HfWNbC3 [I4mm] by r2SCAN+D3(BJ)+SOC → E_form -0.54 eV/atom
RuPtP [F-43m] by BLYP → E_form -0.32 eV/atom
BaZn2O3 [Immm] by HSE06 hybrid DFT → E_form -1.88 eV/atom
Ti4RhAg [P4/mmm] by r2SCAN+SOC → E_form -0.35 eV/atom
AuNiS2 [R-3m] by SevenNet-l3i5 (machine-learned potential) → E_form -0.24 eV/atom
Ga2Al2PBi3 [R3m] by DFT (PBEsol) → E_form 0.04 eV/atom
AgAuCdGeTe4 [I-4] by DFT (PBEsol) → E_form -0.09 eV/atom
SnCd4Se4Te [R3m] by r2SCAN+rVV10 → E_form -0.57 eV/atom
AgZn2AlSe4 [I-42m] by r2SCAN+D3(BJ) → E_form -0.76 eV/atom
MgCd3STe3 [Amm2] by LAK (remark: doubtful: it includes the strain energy of another functional's geometry) → E_form -0.75 eV/atom
CuHg2GaSe4 [I-42m] by PET-OMat-S (machine-learned potential) → E_form -0.32 eV/atom
Ge2P2Te5 [P-3m1] by DFT-LDA → E_form 0.06 eV/atom
CaAlGaTe4 [Ama2] by DFT (PBEsol) → E_form -0.71 eV/atom
SrS2 (strontium disulfide) [I4/mcm] by DFT (PBEsol) → E_form -1.46 eV/atom
MoP4 [C2/m] by vdW-DF3-opt1 → E_form -0.32 eV/atom
Zn4S3Te [Pmm2] by BEEF-vdW (remark: doubtful: it relaxed to a cell whose proportions differ from the given one's by over 8%) → E_form -0.54 eV/atom
CuCd2InSe4 [Cm] by r2SCAN+D3(BJ)-ATM → E_form -0.61 eV/atom
SrAl2O4 (strontium aluminate) [Pnma] by DFT (PBEsol) → E_form -2.99 eV/atom [experiment: SrAl2O4 (P21): formation enthalpy = -2325 kJ/mol (298 K, Barin's thermochemical tables)]
LiMgHgAs [F-43m] by HSE06 hybrid DFT → E_form -0.42 eV/atom
InGeAsS [P3m1] by HSE06+D3(BJ) → E_form -0.33 eV/atom
Hf2Au3Li [P4mm] by MACE-MPA-0 (machine-learned potential) → E_form -0.43 eV/atom
NaCaYF6 [P3] by HSE06 hybrid DFT → E_form -3.94 eV/atom
Sc3CoAl3Si2 [P-62m] by SCAN (remark: doubtful: it includes the strain energy of another functional's geometry) → E_form -0.77 eV/atom
Mg3Sr [Fm-3m] by DFT (PBEsol) → E_form -0.03 eV/atom